With r²SCAN, from the optical spectrum, we obtain for SrCaPt (space group P21/c) a plasma energy of the free electrons of 2.44 eV.
With r2SCAN, we obtain for tetragonal Pb$_{2}$La$_{4}$O (space group I4/mmm, tetragonal) a shear modulus of 29 GPa and a Young's modulus of 75 GPa.
Calculations on LuInO3 (space group Ibca) with PBE0 yield a volume of 14 Å³ per atom.
Calculations on tetragonal Bi$_{4}$ZnPr$_{2}$ (space group P$\bar{4}$m2, tetragonal) with r2SCAN (remark: 4f moments left out) yield a net magnetic moment of 0.0 μB per atom.
Calculations on orthorhombic Zn$_{3}$Na$_{4}$S$_{5}$ (space group Pnma, orthorhombic) with Boltzmann equation in r²SCAN yield a mean width of the phonons, as a share of their frequency, at 300 K by the Boltzmann equation in r2SCAN of 3.37 %.
With r2SCAN, we obtain for cubic GaMg$_{3}$N (space group Pm$\bar{3}$m, cubic) a density of 3.37 g/cm³, an energy above competing phases of 91 meV/atom, a cohesive energy of 3.00 eV/atom and a states at Fermi level of 0.27 per eV per atom.
With r2SCAN, we obtain for Pb2CrO5 (space group C2/m) a formation energy of -1.7 eV per atom. Measurements on Pb2CrO5 (C2/m) find a formation enthalpy of -1172 kJ/mol (298.15 K, acid solution calorimetry).
With r2SCAN, we obtain for orthorhombic HfSc$_{2}$O$_{5}$ (space group Cmcm, orthorhombic) a density of 5.40 g/cm³, an energy above competing phases of 15 meV/atom and a cohesive energy of 7.40 eV/atom.
Calculations on wurtzite GaBi (space group P63mc) with HSE06+D3 yield a net magnetic moment of 0.0 μB per atom.
Calculations on Sr4Pd5PtP6 (space group Immm) with the Boltzmann equation for a metal (r²SCAN, scaled by Ziman's formula, with PBEsol's spin-orbit correction) yield a phonon-limited resistivity at 77 K by Ziman's formula in r2SCAN, with any correction for spin-orbit coupling of 11.66 μΩ cm.
Calculations on rhombohedral ordered ZnSe$_{0.8}$S$_{0.2}$ (space group R3m, rhombohedral) with AMSET without the carriers' screening of phonons (r²SCAN's bands fitted to HSE06's, with spin-orbit coupling) yield a share of polar phonons in the pure crystal's scattering of holes at 600 K of 95 %, a ratio of the best axis's peak power factor with holes at 600 K by AMSET to the worst axis's at that doping of 2.5, a peak power factor with holes at 600 K by AMSET along the best axis of 8.2 μW/(cm K²), a conductivity with 10¹⁹ holes per cm³ at 600 K by AMSET of 17 S/cm and a mobility with 10¹⁹ holes per cm³ at 600 K by AMSET of 10 cm²/(V s).
Calculations on hexagonal Ta$_{7}$Cu$_{3}$O$_{19}$ (space group P6$_{3}$/m, hexagonal) with r²SCAN+rVV10 yield a bulk modulus of 218 GPa.
With rev-vdW-DF2, we obtain for rhombohedral Sn$_{4}$As$_{3}$ (space group R$\bar{3}$m, rhombohedral) a volume of 26 Å³ per atom. Measurements on it find a volume of 24.76 Å³/atom (diffraction).
With r2SCAN, we obtain for a (110) slab of orthorhombic ordered Ta$_{0.5}$Nb$_{0.5}$CuAl (space group Amm2, orthorhombic) a surface energy of 2.5 J/m².
Calculations on Ti3ON (space group R3c) with r2SCAN yield a mean ε2 of the transitions between bands from 800 to 2500 nm of 33.2, a mean absorption of a small sphere in water from 700 to 1350 nm of 5.0 μm² per μm³ and a mean absorption of a small sphere in water from 400 to 700 nm of 13.9 μm² per μm³.
With HSE06, we obtain for Gd3SbO7 (space group Cmcm) a theoretical least direct gap of 4.94 eV.
With r²SCAN fit to orders, we obtain for orthorhombic SnCrCuS$_{4}$ (space group Imma, orthorhombic) (transition: Néel) a mean-field Néel temperature by the fit to orders of 133 K, a Curie-Weiss temperature by the fit to orders of -10 K, a magnon bandwidth by the fit to orders of 38 meV and a magnon speed by the fit to orders of 9.5 km/s.
With derived from AMSET without the carriers' screening of phonons (r²SCAN's bands fitted to HSE06's, with spin-orbit coupling), and from the phonons' Boltzmann equation (r²SCAN+rVV10), we obtain for monoclinic ordered AgGaSe$_{0.5}$S$_{1.5}$ (space group C2, monoclinic) a peak figure of merit with electrons at 600 K for the lattice scaled from 300 K of 0.55.
Calculations on orthorhombic ordered Pd$_{2}$Sb$_{0.5}$As$_{0.5}$ (space group Cmc2$_{1}$, orthorhombic) with r²SCAN+rVV10, harmonic yield a root-mean-square displacement of Sb along one axis at 298 K by r2SCAN with dispersion forces of 0.0872 Å.
With AMSET without the carriers' screening of phonons (r²SCAN's bands fitted to HSE06's, with spin-orbit coupling), we obtain for triclinic NbSe$_{2}$Br$_{2}$ (space group P$\bar{1}$, triclinic) a share of polar phonons in the pure crystal's scattering of holes at 600 K of 92 %, a ratio of the best axis's peak power factor with holes at 600 K by AMSET to the worst axis's at that doping of 8.0, a peak power factor with holes at 600 K by AMSET along the best axis of 7.1 μW/(cm K²), a conductivity with 10¹⁹ holes per cm³ at 600 K by AMSET of 4 S/cm and a mobility with 10¹⁹ holes per cm³ at 600 K by AMSET of 3 cm²/(V s).
Calculations on Tl2Te2O5 (space group P21/c) with r²SCAN+rVV10 yield a formation energy of -1.1 eV per atom.
With r2SCAN, we obtain for Hf2BN (space group Cmcm) a root-mean-square Fermi velocity of 6.15 10⁵ m/s, a plasma frequency along a of 4.23 eV, a plasma frequency along b of 3.78 eV and a plasma frequency along c of 4.79 eV.
Calculations on CdBe4Te5 (space group I-4) with HSEsol yield an electronic permittivity of 7.05, a lowest optical vibration at Γ of 75 cm⁻¹ and a highest vibration at Γ, with the longitudinal shift of 499 cm⁻¹.
Calculations on SrGa2Te4 (space group Cccm) with HSE06, with r²SCAN's spin-orbit correction yield a theoretical band gap in the photodiode of 0.89 eV.